Computed values

Q: What does evGW@r2SCAN give for Ag6AsPS8 [Pm]?
A: The calculated band gap E$_g$ is 2.08 eV.

Task: estimate the RS-DDH result for C$_6$CoCu$_3$N$_6$ [P$\bar{3}$1m] (in the CoAg$_3$C$_6$N$_6$ lattice).
Answer: calculated band gap E$_g$ 4.85 eV

Measurements on Ar (Fm-3m) find a band gap of 14.2 eV (exciton series limit in absorption and reflection).
Task: estimate the vdW-DF3-opt2 result for face-centered cubic argon.
Answer: calculated band gap E$_g$ 8.41 eV

Q: What does ωB97X give for osmium tetraoxide [I$\bar{4}$2m] (pressure: 2 GPa)?
A: The calculated band gap E$_g$ is 9.30 eV.

Task: estimate the optB88-vdW result for GeHf$_2$O$_8$Si [P2/m].
Answer: calculated band gap E$_g$ 1.69 eV

Q: What does r2SCAN meta-GGA give for Ag$_2$Ca [Imma] ((001) in-plane biaxial strain of +2%, no out-of-plane cell relaxation)?
A: The calculated band gap E$_g$ is 0.00 eV.

Q: What does HSE06+D3 give for C2Cl4N3P [Cmcm] (+1% biaxial strain in the (001) plane)?
A: The calculated band gap E$_g$ is 4.99 eV.

Q: What does HSE06 hybrid DFT give for Hg$_5$Se$_5$TeZn [Pmm2]?
A: The calculated band gap E$_g$ is 0.00 eV.

Q: What does HSE06 hybrid DFT give for As$_4$CaCo$_4$Sr [I422]?
A: The calculated band gap E$_g$ is 0.00 eV.

In the lab, AgCNO (Cmcm) shows an optical gap of 4.0 eV (optical).
Q: What does rVV10 give for AgCNO [Cmcm]?
A: The calculated band gap E$_g$ is 1.88 eV.

Q: What does DFT (PBEsol) give for F$_8$TlV [Amm2] (+2% uniaxial deformation along [001], cell otherwise fixed)?
A: The calculated band gap E$_g$ is 1.54 eV.

Task: estimate the DFT-LDA result for SeTe$_2$ [R3m] (pressure: 1 GPa).
Answer: calculated band gap E$_g$ 0.17 eV

When SiC (3C) is measured, the band gap is 2.3 eV (indirect; same value listed for 0 K and room temperature).
Task: estimate the r2SCAN+D3(BJ) result for 14H-carborundum [P3m1].
Answer: calculated band gap E$_g$ 2.17 eV

Q: What does HSE06+D3(BJ) give for C$_7$H$_5$I$_2$NO$_2$ [P$\bar{1}$]?
A: The calculated band gap E$_g$ is 3.63 eV.

Q: What does HSE06 hybrid DFT give for AgAl$_2$Cu$_2$Ir$_3$ [Pmmm]?
A: The calculated band gap E$_g$ is 0.00 eV.

Q: What does DD-r2SCANH give for MgGa2Se2S2 [C2] (on the lattice of MgAl2Se2S2)?
A: The calculated band gap E$_g$ is 3.11 eV.

Q: What does r2SCAN meta-GGA give for GaMoNi$_2$ [P4/mmm]?
A: The calculated band gap E$_g$ is 0.00 eV.

Task: estimate the HSE06 hybrid DFT result for Au$_8$BiIn$_2$ [P$\bar{1}$].
Answer: calculated band gap E$_g$ 0.00 eV

Task: estimate the PBEsol+DMFT result for CrHf$_3$N$_8$Sc$_3$ [R$\bar{3}$m].
Answer: calculated band gap E$_g$ 0.25 eV

Q: What does HSE06 hybrid DFT give for ordered Ge$_{0.5}$Sn$_{0.5}$O$_2$ [C2]?
A: The calculated band gap E$_g$ is 4.31 eV.

Q: What does r2SCAN+rVV10 give for Ge$_5$NbSiTi$_2$ [C2] (pressure: 4 GPa)?
A: The calculated band gap E$_g$ is 0.00 eV.

Task: estimate the r2SCAN meta-GGA result for NaSc2SbO6 [R3].
Answer: calculated band gap E$_g$ 4.31 eV

Task: estimate the PBEsol+SOC result for LiNiSnTm [F$\bar{4}$3m].
Answer: calculated band gap E$_g$ 0.00 eV

Q: What does HSEsol give for scandium disilicide [Cmcm] (sheared by +1.5% between the [010] and [100] axes)?
A: The calculated band gap E$_g$ is 0.00 eV.